1. rhombohedral HfSiC2 (R3m): PBE lattice constant a 3.310 Å, lattice constant c 16.79 Å, density 7.211 g/cm³, mean distance to the nearest neighbour 1.976 Å, shortest distance from Hf to its first shell of neighbours 2.108 Å, longest distance from Hf to its first shell of neighbours 2.225 Å
2. monoclinic BaSbCl (Cc), under uniaxial strain of +1.5% in the [010] direction: PBE (remark: doubtful) lattice constant a 9.694 Å, lattice constant b 5.376 Å, lattice constant c 9.846 Å, mean distance to the nearest neighbour 2.955 Å, shortest distance from Ba to its first shell of neighbours 3.274 Å, longest distance from Ba to its first shell of neighbours 4.237 Å
3. orthorhombic Ag5SbS4 (Cmc21): PBEsol lattice constant a 7.689 Å, lattice constant b 12.13 Å, lattice constant c 8.560 Å, density 6.565 g/cm³, mean distance to the nearest neighbour 2.474 Å, shortest distance from S to its first shell of neighbours 2.448 Å; vs expt.: a = 7.84, b = 12.47, c = 8.54 Å (diffraction, on the paper's own axes), density 6.26 g/cm³ (stephanite, from specific gravity)
4. fcc copper: r2SCAN lattice constant a 3.581 Å, density 9.193 g/cm³, mean distance to the nearest neighbour 2.532 Å; vs expt.: a = 3.61 Å (cubic), density 8.9 g/cm³ (fcc, 298 K)
5. monoclinic ZrSnSe4 (P2/m), (100) in-plane biaxial strain of +1.5%: PBE+D3(BJ) lattice constant a 5.898 Å, lattice constant b 3.826 Å, lattice constant c 6.811 Å, density 5.686 g/cm³, mean distance to the nearest neighbour 2.708 Å, shortest distance from Se to its first shell of neighbours 2.694 Å
6. Li2TaNbS6 (R3), -1% biaxial strain in the (0001) plane: PBE lattice constant a 6.256 Å, lattice constant c 17.05 Å, density 4.138 g/cm³, mean distance to the nearest neighbour 2.367 Å, shortest distance from Nb to its first shell of neighbours 2.328 Å, longest distance from Nb to its first shell of neighbours 2.624 Å
7. layered lithium cobalt dioxide, under uniaxial strain of +1.5% in the [0001] direction: PBE lattice constant a 2.842 Å, lattice constant c 14.22 Å, density 4.903 g/cm³, mean distance to the nearest neighbour 1.981 Å, shortest distance from Li to its first shell of neighbours 2.122 Å, longest distance from Li to its first shell of neighbours 2.122 Å; vs expt.: unstrained LiCoO2 (layered rhombohedral, R-3m): a = 2.816, c = 14.053 Å (hexagonal setting, powder XRD), density 5.05 g/cm³
8. orthorhombic ordered Mg0.5Zn0.5Te (Pmn21): PBE lattice constant a 4.468 Å, lattice constant b 7.811 Å, lattice constant c 7.319 Å, density 4.484 g/cm³, mean distance to the nearest neighbour 2.713 Å
9. InGaAs2 (P3m1): PBE lattice constant a 4.211 Å, lattice constant c 6.951 Å, density 5.203 g/cm³, mean distance to the nearest neighbour 2.546 Å, shortest distance from Ga to another atom 2.503 Å
10. rhombohedral Y2ScInN4 (R-3m), (10-10) in-plane biaxial strain of +3%: PBE lattice constant a 3.373 Å, lattice constant c 33.52 Å, density 5.808 g/cm³, mean distance to the nearest neighbour 2.326 Å, shortest distance from N to its first shell of neighbours 2.305 Å, longest distance from N to its first shell of neighbours 2.475 Å
11. triclinic Rb4NiSi2O7 (P-1): PBE+U lattice constant a 6.425 Å, lattice constant b 7.137 Å, lattice constant c 7.287 Å
12. Ge4SSe7 (C2), +1.5% biaxial strain in the (010) plane: r2SCAN lattice constant a 11.27 Å, lattice constant b 5.908 Å, lattice constant c 11.37 Å, density 4.275 g/cm³, mean distance to the nearest neighbour 2.342 Å, shortest distance from S to its first shell of neighbours 2.251 Å
13. monoclinic LuZrPtAu3 (Cm), at 16 GPa: PBE lattice constant a 9.312 Å, lattice constant b 3.471 Å, lattice constant c 7.011 Å, density 16.61 g/cm³, mean distance to the nearest neighbour 2.805 Å, shortest distance from Pt to its first shell of neighbours 2.740 Å
14. orthorhombic Sr4AuInN2 (Amm2), under uniaxial strain of +3.6% in the [100] direction: PBEsol lattice constant a 5.417 Å, lattice constant b 3.696 Å, lattice constant c 19.61 Å, density 5.838 g/cm³, mean distance to the nearest neighbour 2.638 Å, shortest distance from In to its first shell of neighbours 2.958 Å
15. rhombohedral MgY4ScOs2 (R-3m), at 4.5 GPa: PBE lattice constant a 4.935 Å, lattice constant c 24.31 Å, density 7.825 g/cm³, mean distance to the nearest neighbour 3.001 Å, shortest distance from Os to its first shell of neighbours 2.988 Å, longest distance from Os to its first shell of neighbours 3.537 Å
16. orthorhombic Ti4CN3 (Cmmm), (001) in-plane biaxial strain of -2%: r2SCAN lattice constant a 5.913 Å, lattice constant b 8.355 Å, lattice constant c 3.046 Å, density 5.419 g/cm³, mean distance to the nearest neighbour 2.086 Å, shortest distance from Ti to its first shell of neighbours 2.076 Å